Simulation summary

Compound	Space group	Case	Functional	Remark	Result	measured
InGaAsSb	P3m1	-	AM05	-	near-Fermi-level density of states (DOS, window half-width ≈ 0.2 eV) 0.099 states/eV per atom	-
Li3PSeS3	Cm	-	PBE+D3(BJ)	-	average volume per atom 19.3 Å^3/atom	-
Nb₂CN	R3̄m	neutral missing nitrogen atom, 28-atom cell	DFT (LDA)	-	near-Fermi-level density of states (DOS, window half-width ≈ 0.4 eV) 0.339 states/eV per atom	-
magnesium zinc oxide Mg₂Zn₃O₅	Imm2	-	DFT (r2SCAN)	-	unit-cell edge length a 3.234 Å; b-axis length 16.14 Å; c-axis length 4.521 Å	-
3R-NbSe₂	R3m	2D slab, 2 layers	DFT-PBEsol	-	vacuum work function 5.59 eV	NbSe2 (P63/mmc): work function = 5.9 eV
nickel aluminum antimonide Ni₂AlSb	Pmn2₁	(100)-oriented surface, 7.7 Å film	DFT-PBE	-	mean nearest-neighbour distance 2.458 Å; film thickness t from the outermost nuclear positions 6.259 Å; minimum atomic pair distance r_min 2.406 Å	-
TaSiC₂	P6₃mc	aluminum on the silicon site, 1 in 8	PET-OMat-S (machine-learned potential)	-	ΔE_sub -0.19 eV	-
GaSc2N3	P3m1	neutral Ga vacancy (site 1 of 2), 36-atom cell	hybrid DFT (HSE06)	-	calculated largest energy gap near the Fermi level 0.904 eV; calculated HOMO-LUMO gap 0.791 eV; net spin magnetic moment per cell 3 μ_B; maximum site-projected spin moment 0.650 μ_B	-
SrHfTaNbO₈	Cm	-	SevenNet-0+D3(BJ) (machine-learned potential)	-	G_VRH 30.88 GPa; modulus of elasticity (Hill average) 80.99 GPa; highest Gamma-point phonon wavenumber of the calculated cell 879.8 cm-1; ν_VRH 0.311; polycrystalline longitudinal sound velocity 4.150 km s⁻¹; S-wave velocity of the polycrystalline material 2.172 km s⁻¹	-
HfGeO₄	Cmmm	neutral missing germanium atom, 24-atom cell	DFT-PBE	-	net spin magnetic moment per cell 4 μ_B; maximum site-projected spin moment 0.824 μ_B	-
Bi₃SbO₂S₄	-	2D slab	DFT (r2SCAN)	-	mean nearest-neighbour distance 2.346 Å; thickness between the outermost atoms 3.332 Å; unit-cell edge length a 4.181 Å; b-axis length 10.35 Å; mean bond length at the Sb site for 3-fold coordination 2.121 Å; mean bond length at the Bi site for 3-fold coordination 2.536 Å	-
Pd2SiGe	Pmc21	(010) surface, 18.5 Å film	BLYP	doubtful: it includes the strain energy of another functional's geometry	surface energy per unit area 0.85 J/m²	-
strontium lead titanium oxide SrPbTi₂O₆	P4mm	tantalum on the titanium site, 12.5% Ta	DFT-PBE	-	unit-cell edge length a 5.602 Å; c-axis length 4.076 Å; mean dopant-site bond length (CN = 5) 1.978 Å; per-atom volume change ΔV/V0 -0.920 %	-
chalcopyrite MgSnAs₂	-	(110)-oriented surface, 10.8 Å film	HSE06@PBE	-	calculated E_gap 1.40 eV	-
Zn3Ti2Ge3	C2/m	Ga substituting for Zn (next to 2 Ge, 4 Ti and 6 Zn), 11.1% Ga	DFT-PBE	-	near-Fermi-level density of states (DOS, window half-width ≈ 0.4 eV) 0.390 states/eV per atom	-
Al₈P₄SbAs₃	R3m	-	DFT-PBEsol	-	density 3.183 g/cc; mean nearest-neighbour distance 2.406 Å; unit-cell edge length a 7.968 Å; c-axis length 19.54 Å; mean bond length at the As site for 4-fold coordination 2.452 Å; mean bond length at the Sb site for 4-fold coordination 2.567 Å	-
Ge4Si3C	P3m1	(11-20) surface, 7.5 Å film	DFT (LDA)	doubtful: it includes the strain energy of another functional's geometry	surface energy per unit area 0.79 J/m²	-
strontium nitride Sr₂N	R3̄m	boron on the nitrogen site, 14.3% B	PBE+D3	-	near-Fermi-level density of states (DOS, window half-width ≈ 0.4 eV) 0.518 states/eV per atom	-
Ba₄Pd₈P₃NSb₄	I4mm	-	DFT-PBE	doubtful: it includes the strain energy of another functional's geometry	heat of formation -0.53 eV/atom	-
TiRuV₄W₂O₂₀	Pm	-	DFT (r2SCAN)	-	E_mix (ref. RuV₂WO₁₀ and TiV₂WO₁₀, both Pmn21) -5.122 meV/atom	-
WTaO4	P-421m	(100) surface, 7.5 Å film	DFT (r2SCAN)	-	vacuum work function 4.78 eV	-
RhAsI	P3m1	selenium on the arsenic site, 1 in 9	PBE+D3(BJ)	-	unit-cell edge length a 3.781 Å; c-axis length 5.333 Å; mean dopant-site bond length (CN = 3) 2.473 Å; per-atom volume change ΔV/V0 0.276 %	-
SnOS	P2₁3	(001)-oriented surface, 11.5 Å film	revTPSS	-	IP 6.28 eV	-
Ti₂CO	R3̄m	-	PBEsol+U	-	near-Fermi-level density of states (DOS, window half-width ≈ 0.2 eV) 0.396 states/eV per atom	-